Calculated properties

Task: estimate the r²SCAN result for CuGaHfTiO6 in R3.
Answer: calculated VBM–CBM gap 1.2 eV

Task: estimate the HSE06@PBE result for LiI (lithium iodide) in P63mc ((0001) biaxial strain, ε∥ = +2.4%, ε⊥ = 0).
Answer: calculated VBM–CBM gap 5.1 eV
When LiI (P63mc) is measured, the optical gap is 6.12 eV (film, exciton spectrum).

Q: What does PBE0 give for Zr2TiSiO8 in Cmmm?
A: The calculated VBM–CBM gap is 4.0 eV.

Task: estimate the HSE06@PBE result for In2GeSiO7 in Cm (uniaxial strain ∥ [010]: +2%, transverse dimensions constant).
Answer: calculated VBM–CBM gap 4.1 eV

Q: What does LDA give for SnCdS2 in P-6m2?
A: The calculated VBM–CBM gap is 0.0 eV.

Task: estimate the r²SCAN result for PdNiSi2 in P21/m (ε_biax = +4.5% in the (001) plane).
Answer: calculated VBM–CBM gap 0.0 eV

Q: What does PBE+D3(BJ) give for NaInCl4 (sodium tetrachloroindate) in P3m1?
A: The calculated VBM–CBM gap is 0.4 eV.

Q: What does PBE+D3(BJ) give for MoSSe in P3m1 ((0001) biaxial strain, ε∥ = +1.5%, ε⊥ = 0)?
A: The calculated VBM–CBM gap is 0.4 eV.
In the lab, MoSSe (P3m1) shows an optical gap of 1.78 eV (film, 1 layer, 0 K, photoluminescence of the neutral exciton).

Task: estimate the HSE06@PBE result for ordered Cd0.25Mg0.75Se in Amm2.
Answer: calculated VBM–CBM gap 2.8 eV

Task: estimate the HSE06@PBE result for ordered Sn0.25Ge0.75O2 in Cmmm (uniaxial strain ε = +2.4% along [010]).
Answer: calculated VBM–CBM gap 2.9 eV

Q: What does PBE give for WHf3Si4 in Pmm2?
A: The calculated VBM–CBM gap is 0.0 eV.

Q: What does PBEsol give for YAlBN3 in P3m1 (on the lattice of InAlBN3)?
A: The calculated VBM–CBM gap is 1.7 eV.

Task: estimate the r²SCAN0 result for a 2D form of MnBr2 (manganese bromide).
Answer: calculated VBM–CBM gap 5.7 eV

Q: What does PBE give for BiGaO3 in I4/mcm?
A: The calculated VBM–CBM gap is 1.3 eV.

Q: What does HSE06@PBE give for ordered Hf0.5Zr0.5S2 in Pmmn?
A: The calculated VBM–CBM gap is 1.8 eV.

Q: What does LDA give for VSnS4 in P-3m1 (on the lattice of VSnSe4)?
A: The calculated VBM–CBM gap is 0.0 eV.

Q: What does rSCAN give for Al4P2BiSb in Pmm2 (uniaxial strain ∥ [010]: +2.4%, transverse dimensions constant)?
A: The calculated VBM–CBM gap is 0.5 eV.

Q: What does HSE06 give for a 2D form of GeSb2S4?
A: The calculated VBM–CBM gap is 0.6 eV.

Task: estimate the r²SCAN result for IrPt2NiAl4 in Pmm2.
Answer: calculated VBM–CBM gap 0.0 eV

Task: estimate the HSE06 result for zinc-blende SiGe in F-43m.
Answer: calculated VBM–CBM gap 1.1 eV
When Si0.5Ge0.5 (alloy, amorphous) is measured, the optical gap is 1.45 eV (film, hydrogenated a-Si,Ge:H, about 50 at.% Ge, glow discharge, Tauc plot).

Task: estimate the LDA result for W2MnFe in P4/mmm (keeping the V2MnFe lattice).
Answer: calculated VBM–CBM gap 0.0 eV

Q: What does revPBE+D3 give for ordered Na0.25Rb0.75H in Pmmm (Pmmm atomic arrangement)?
A: The calculated VBM–CBM gap is 2.6 eV.

Task: estimate the HSE06@PBE result for PbZrS3 in P4mm.
Answer: calculated VBM–CBM gap 2.4 eV

Q: What does HSE06@PBE give for SCl in Aea2?
A: The calculated VBM–CBM gap is 3.7 eV.

Q: What does GW (G0W0 from PBEsol) give for YAlO3 (yttrium orthoaluminate) in R-3c (ε_biax = +1% in the (0001) plane)?
A: The calculated VBM–CBM gap is 7.1 eV.

Task: estimate the PBE result for Ag3Cu3Sn2 in Pmm2 (at 10 GPa).
Answer: calculated VBM–CBM gap 0.0 eV

Task: estimate the r²SCAN result for SnSiC2 in P-4m2 (-0.8% uniaxial strain along [100]).
Answer: calculated VBM–CBM gap 1.3 eV

Task: estimate the LDA result for cubic PbZrO3 in Pm-3m (started as Pm-3m).
Answer: calculated VBM–CBM gap 2.3 eV

Task: estimate the HSE06@PBE result for ordered AgTa0.5Nb0.5O3 in R3.
Answer: calculated VBM–CBM gap 3.6 eV

Q: What does PBE give for GeC (germanium carbide) in P63mc (keeping the SiC lattice)?
A: The calculated VBM–CBM gap is 2.3 eV.

Q: What does HSE06@PBE give for Rb2SnI6 (rubidium hexaiodostannate) in Fm-3m?
A: The calculated VBM–CBM gap is 0.8 eV.

Q: What does PBE give for MgGaAlO4 in Imma (ε_biax = +1% in the (001) plane)?
A: The calculated VBM–CBM gap is 3.6 eV.